We ran PET-OMat-S+D3(BJ) (machine-learned potential) on C2N2S (Pbca) and found that its average volume per atom is 17.1 Å3/atom. Measurements on it find a volume of 18.88 Å³/atom (diffraction).
We ran DFT-LDA on the Rh-Sn compound RhSn2 (Cmce) (+2% uniaxial strain along [100]) (remark: doubtful: the average over energy may be far from the value at the Fermi level itself, and can even change the other way) and found that its density of states within about 0.4 eV of the Fermi energy is 0.384 states/eV per atom.